PET-MAD-S 1.6 (machine-learned potential) predicts that elemental ruthenium (Ru) [Cmcm] has an average volume per atom of 13.5 Å^3/atom. In the lab, Ru (P63/mmc) shows a volume of 13.57 Å³/atom (diffraction).
PBEsol predicts that Al2 Ga1 In1 Se6 [Pm] has an average volume per atom of 25.8 Å^3/atom.
WC gives the ordered PtGe0.5Si0.5 (100) surface [Pmn2_1] (thickness t = 5.4 Å) (remark: doubtful: it includes the strain energy of another functional's geometry) a surface energy per unit area of 1.60 J/m^2.
PBE+D3(BJ) predicts that a Ge dopant on an Al site (Ge_Al) (site 3 of 4) in Al4 S2 Se1 Te1 [P3m1] (on 1 of 16 sublattice sites) has a calculated largest gap near EF of 0.429 eV and a calculated ε(lowest unoccupied) − ε(highest occupied) of 0.000 eV.